DFT results

Calculations on tetragonal CdGe2ZnO4 (space group P4mm) (under an applied pressure of 3 GPa) with rev-vdW-DF2 yield a unit cell dimension a of 3.890 Å, a length of lattice vector c of 14.19 Å, a ρ_calc of 5.987 g cm⁻³ and a mean nearest-neighbour distance of 2.107 Å.

As measured, unstrained BeSe (sphalerite, F-43m) has a = 5.139 Å (298 K) and a density of 4.315 g/cm³. With PBEsol, we obtain for zinc-blende BeSe (-3.6% uniaxial deformation along [111]) a unit cell dimension a of 5.092 Å, a ρ_calc of 4.432 g cm⁻³, a mean nearest-neighbour distance of 2.176 Å, a shortest center-to-vertex distance in the Se coordination polyhedron of 2.176 Å, a longest Se–X distance (X = first-shell neighbor) of 2.215 Å and a mean strain normal to the load axis of 0.684 %.

Calculations on orthorhombic ordered Zr0.5Ti0.5Si (space group Pmm2) (under an applied pressure of 5 GPa) with PBE yield a unit cell dimension a of 3.750 Å, a unit-cell edge length b of 3.854 Å, a length of lattice vector c of 4.355 Å, a ρ_calc of 5.152 g cm⁻³, a mean nearest-neighbour distance of 2.689 Å and a shortest center-to-vertex distance in the Ti coordination polyhedron of 2.689 Å.

With PBE, we obtain for hexagonal Cu3MnVSb4 (space group P63/mmc) a unit cell dimension a of 8.460 Å and a length of lattice vector c of 5.314 Å.

With PBEsol, we obtain for tetragonal BiYAl2O6 (space group I-42m) (under an applied pressure of 4 GPa) a unit cell dimension a of 5.200 Å, a length of lattice vector c of 7.505 Å, a ρ_calc of 7.328 g cm⁻³, a mean nearest-neighbour distance of 1.977 Å and an avg. NN distance at the Y site (4 neighbors) of 2.316 Å.

Calculations on trigonal ordered Li9Si1.5Ge2.5 (space group P3m1) with PBE yield a unit cell dimension a of 4.446 Å, a length of lattice vector c of 23.61 Å, a ρ_calc of 2.351 g cm⁻³ and a mean nearest-neighbour distance of 2.572 Å.

Calculations on orthorhombic Pd2GeIn (space group C222) (under an applied pressure of 5 GPa) with r2SCAN yield a unit cell dimension a of 2.963 Å, a unit-cell edge length b of 8.557 Å, a length of lattice vector c of 5.270 Å, a ρ_calc of 9.949 g cm⁻³, a mean nearest-neighbour distance of 2.598 Å and a shortest center-to-vertex distance in the Pd coordination polyhedron of 2.576 Å.

Calculations on orthorhombic Cu2FeSn (space group Amm2) (under an applied pressure of 6 GPa) with PBE yield a unit cell dimension a of 4.342 Å, a unit-cell edge length b of 5.344 Å, a length of lattice vector c of 9.442 Å, a ρ_calc of 9.144 g cm⁻³, a mean nearest-neighbour distance of 2.583 Å and a shortest center-to-vertex distance in the Cu coordination polyhedron of 2.499 Å.

In the lab, unstrained LaAlO3 (cubic perovskite, Pm-3m) shows a = 3.791 Å. In the lab, unstrained LaAlO3 (pseudocubic perovskite, R-3c) shows a density of 6.51 g/cm³ (single crystal, 298 K). Calculations on cubic LaAlO3 (+3% uniaxial deformation along [111]) with PBEsol yield a unit cell dimension a of 3.795 Å, a ρ_calc of 6.501 g cm⁻³, a mean nearest-neighbour distance of 2.049 Å, a shortest center-to-vertex distance in the O coordination polyhedron of 1.898 Å, a longest O–X distance (X = first-shell neighbor) of 1.898 Å and a mean strain normal to the load axis of -0.552 %.

With PBE, we obtain for Y2TaNbO8 (space group P2) a unit cell dimension a of 5.143 Å, a unit-cell edge length b of 5.505 Å, a length of lattice vector c of 5.335 Å, a ρ_calc of 6.412 g cm⁻³, a mean nearest-neighbour distance of 1.985 Å and a conventional unit cell angle β of 96.34 °.

With PBE, we obtain for TiCo2Ni (space group R-3m) a unit cell dimension a of 5.102 Å and a length of lattice vector c of 18.65 Å.

When unstrained ZnS (8H, P63mc) is measured, a = 3.82, c = 24.96 Å. When unstrained ZnS (wurtzite, P63mc) is measured, the density is 4.102 g/cm³. Calculations on 8H-ZnS (+1.5% uniaxial deformation along [0001]) with PBE yield a unit cell dimension a of 3.833 Å, a length of lattice vector c of 25.52 Å, a ρ_calc of 3.986 g cm⁻³, a mean nearest-neighbour distance of 2.359 Å, a shortest center-to-vertex distance in the S coordination polyhedron of 2.359 Å and a longest S–X distance (X = first-shell neighbor) of 2.376 Å.

Experiment gives Zr2Ag (MoSi2 type, I4/mmm) at ambient pressure a = 3.246, c = 12.004 Å. Calculations on Zr2Ag (space group I4/mmm) (at 1.5 GPa) with PBEsol yield a unit cell dimension a of 3.193 Å, a length of lattice vector c of 11.95 Å, a ρ_calc of 7.916 g cm⁻³, a mean nearest-neighbour distance of 2.976 Å and an avg. NN distance at the Zr site (12 neighbors) of 3.083 Å.

Calculations on tetragonal AgCd2CCl (space group P4/mmm) with r2SCAN yield a unit cell dimension a of 4.557 Å, a length of lattice vector c of 4.437 Å, a ρ_calc of 6.850 g cm⁻³, a mean nearest-neighbour distance of 2.435 Å, a shortest center-to-vertex distance in the Ag coordination polyhedron of 2.219 Å and a longest Ag–X distance (X = first-shell neighbor) of 2.219 Å.

With r2SCAN, we obtain for orthorhombic W2Mo (space group Cmme) a unit cell dimension a of 3.168 Å, a unit-cell edge length b of 4.492 Å, a length of lattice vector c of 13.39 Å, a ρ_calc of 16.16 g cm⁻³, a mean nearest-neighbour distance of 2.734 Å and a shortest center-to-vertex distance in the W coordination polyhedron of 2.734 Å.

As measured, Gd3GaO6 (Cmc21) has a = 8.993, b = 11.281, c = 5.481 Å (293 K, diffraction, on the paper's own axes). With PBE+U, we obtain for Gd3GaO6 (space group Cmc21) a unit cell dimension a of 9.072 Å, a unit-cell edge length b of 11.38 Å and a length of lattice vector c of 5.528 Å.